Formula & Space group & System & Functional & Calculated bandgap [eV] & observed \\
\hline
Sn$_{3}$Si$_{7}$ & I$\bar{4}$m2 & -1.5% biaxial strain in the (001) plane, other dimensions held & HSE06 & 0.00 & - \\
TaAl$_{2}$ & Cmcm & - & r2SCAN & 0.00 & - \\
Cd4Zn2SeS3Te2 & C2 & -1.5% biaxial strain in the (001) plane & HSE06 & 1.53 & - \\
BaCa2Se2S & Imm2 & - & DSH & 3.78 & - \\
CuAuAgIn & P42/mmc & on the lattice of PdAuAgIn & r²SCAN+SOC & 0.00 & - \\
CaTl$_{2}$I$_{4}$ & C2/m & -2.4% uniaxial strain along [010] & HISS & 3.33 & - \\
HfNbMn$_{2}$ & P4/mmm & - & LDA & 0.00 & - \\
ZrTi$_{2}$Al$_{4}$ & I4/mmm & - & HSE06 & 0.00 & - \\
L12 ZrRh3 & Pm-3m & +3.6% biaxial strain in the (111) plane & HSE03 & 0.00 & - \\
TiAu$_{2}$ & I4/mmm & +2.4% biaxial strain in the (100) plane, other dimensions held & HSE06 & 0.00 & - \\
CaIn$_{2}$SnO$_{6}$ & R3 & - & HSE06 & 3.35 & - \\
La$_{2}$W$_{4}$PbSiGe$_{2}$C$_{2}$ & I4mm & - & HSE06 & 0.00 & - \\
Cd$_{2}$Mg$_{3}$ZnSe$_{6}$ & P1 & - & r²SCAN0 & 3.58 & - \\
LiYSe2 & R-3m & on the lattice of LiYS2 & DSH & 1.86 & - \\
GaAl$_{2}$Sb$_{3}$ & P3m1 & at 2 GPa & GW (G0W0 from PBE) & 1.14 & - \\
MgCdTe$_{2}$ & Pmn2$_{1}$ & - & r²SCAN+SOC & 1.78 & - \\
Na2HgSiS4 & I-42m & -1.5% uniaxial strain along [110] & HSE06 & 2.34 & - \\
LaBN$_{2}$ & R$\bar{3}$m & -0.75% biaxial strain in the (10-10) plane & HSE06 & 3.69 & - \\
cubic NO2 & Im-3 & - & HSE06+D3(BJ) & 4.68 & - \\
K$_{2}$AcAlSe$_{4}$ & P2/m & - & HSE06 & 1.53 & - \\
Pb2HfOS3 & Immm & on the lattice of Ba2HfOS3 & PBEsol & 0.89 & - \\
RuCuGa$_{2}$ & P4/mmm & - & HSE06 & 0.00 & - \\
montroydite (HgO) & Pnma & - & HSE06+D3(BJ) & 2.61 & band gap 2.2 eV (at an unstated temperature) \\
Al$_{4}$NAs$_{2}$Sb & I$\bar{4}$ & on the lattice of Ga4NAs2Sb & HSE06 & 0.67 & - \\
GaAlPAs & R3m & -3% uniaxial strain along [0001], other dimensions held & SCAN0 & 2.76 & - \\
YPtNi & Imma & - & PBEsol & 0.00 & - \\
chalcopyrite ZnSiN$_{2}$ & - & -1.2% biaxial strain in the (001) plane & r2SCAN & 3.90 & - \\
SrLa & P$\bar{3}$m1 & - & LDA (VWN) & 0.00 & - \\
Ga$_{2}$S$_{2}$Te & I4$_{1}$md & - & LDA & 1.98 & - \\
MgSc$_{3}$O & Pm$\bar{3}$m & - & PBEsol & 0.00 & - \\
LaAg$_{3}$Zn & Cm & - & rev-vdW-DF2 & 0.00 & - \\
K$_{2}$SrIn & P4/mmm & - & PBEsol+D3(BJ)+SOC & 0.00 & - \\